D022 TaGa3: calculated and measured properties

Lattice constant a. Calculations give 3.777 Å with PBEsol and 3.831 Å with PBE. Experiment gives 3.796 Å (D022).

Lattice constant c. Calculations give 8.633 Å with PBEsol and 8.755 Å with PBE. Experiment gives 8.704 Å (D022).

Volume. Calculations give 15.58 Å³/atom with TPSS, 16.07 Å³/atom with PBE, 15 Å³/atom with LDA, 16.03 Å³/atom with PET-OMat-S (machine-learned potential), 16.95 Å³/atom with vdW-DF, 15.4 Å³/atom with r2SCAN+rVV10, 15.4 Å³/atom with PET-OMAD-S (machine-learned potential), 15.55 Å³/atom with r²SCAN, 15.54 Å³/atom with vdW-DF-cx, 16.09 Å³/atom with SevenNet-l3i5 (machine-learned potential), 15.39 Å³/atom with PBEsol, 15.45 Å³/atom with PET-MAD-S 1.6 (machine-learned potential), 15.68 Å³/atom with MACE-MPA-0 (machine-learned potential) and 16.28 Å³/atom with optB88-vdW. Measurements give 16.05 Å³/atom (diffraction).